Calculated properties

Formula & Space group & Case & observed & Method & Remark & Result \\
\hline
AuO2F6 & P-1 & at 1.5 GPa & - & r2SCAN+rVV10 & doubtful: the average over energy may be far from the value at the Fermi level itself, and can even change the other way & density of states within about 0.2 eV of the Fermi level 0.734 states/eV per atom \\
InAu3O2 & Pmma & +2.25% uniaxial strain along [001], other dimensions held & - & r2SCAN & - & mean distance to the nearest neighbour 2.106 Å; shortest distance from In to its first shell of neighbours 2.421 Å; longest distance from In to its first shell of neighbours 2.421 Å \\
hcp magnesium & - & - & - & LDA & doubtful & mean Fermi velocity 9.513 10⁵ m/s \\
BaAu₂O₄ & I4₁/a, #88 & - & - & PBE & doubtful & hole mass (harmonic mean over directions) 2.215 m_e \\
ordered LiAl₀.₂₅Ga₀.₇₅O₂ & P1, #1 & - & - & HSE06@PBE & - & computed band gap 5.45 eV \\
AgCu₃As₄S₄ & Pm, #6 & - & - & PBEsol & - & volume 19.9 Å³/atom \\
rock-salt SrO & Fm-3m & - & volume 14.99 Å³/atom (diffraction) & PBEsol & - & volume 16.9 Å³/atom \\
InCuO & Cmme, #67 & - & - & LDA & - & energy of formation -0.60 eV/atom \\
PbGeSe4 & Cmmm & - & - & PBE & - & volume 28.5 Å³/atom \\
SrCaGaTaO₆ & I4̄, #82 & +2.4% (001) biaxial strain & - & PBEsol & doubtful & mean electron mass 0.89 m_e \\
Nb₈Ni₂SiSb & P422, #89 & - & - & RPBE & - & density of states within about 0.4 eV of the Fermi level 0.875 states/eV per atom \\
hexagonal molybdenum phosphide & - & -0.75% (0001) biaxial strain & - & CHGNet 0.3.0 (machine-learned potential) & - & lowest optical phonon at the zone centre (negative if imaginary) 264.4 cm⁻¹ \\
TaNbO5 & P21/m & - & - & PBE & - & shortest distance from Nb to its first shell of neighbours 1.793 Å; longest distance from Nb to its first shell of neighbours 2.224 Å \\
tin monosulfide (SnS) & - & two-dimensional structure & - & r2SCAN & doubtful: it relaxed to a cell whose proportions differ from the given one's by over 8% & electron affinity 3.08 eV \\
wurtzite tin carbide & - & - & - & PBEsol & - & volume 15.9 Å³/atom \\
SrNi₃In₃ & Pmmn, #59 & - & - & PBE & - & volume 19.6 Å³/atom \\
AuAg₃ & Cmmm, #65 & ε_[001] = +3%, uniaxial & - & rSCAN & - & density of states within about 0.2 eV of the Fermi level 0.265 states/eV per atom \\
defect chalcopyrite CdGa2Te4 & I-4 & -1% biaxial strain in the (100) plane & - & HSE06@PBE & - & computed band gap 1.70 eV \\
Zr₃Si₃N₈ & R3, #146 & - & - & PBEsol & - & lowest optical phonon at the zone centre (negative if imaginary) 111.8 cm⁻¹ \\
sodium chromium disulfide (NaCrS₂) & P3̄m1, #164 & - & NaCrS2 (R-3m): volume 17.77 Å³/atom (300 K, diffraction) & CHGNet 0.3.0 (machine-learned potential) & - & volume 18.1 Å³/atom \\
BiAsSe₂Te & - & two-dimensional structure & - & PBE & doubtful & ionization energy 5.86 eV \\
ordered Ta₀.₅Nb₀.₅STe & P3m1, #156 & - & - & optB88-vdW & - & volume 24.1 Å³/atom \\
ordered In₀.₅Ga₀.₅N & Cm, #8 & ε_[001] = -3%, uniaxial & In0.5Ga0.5N (alloy, wurtzite, P63mc): band gap 1.75 eV (film, 295 K, optical absorption) & HSE06@PBE & - & computed band gap 1.54 eV \\
AsAl₂BN₄ & Cm, #8 & - & - & GW (G₀W₀@PBE) & - & computed band gap 1.30 eV \\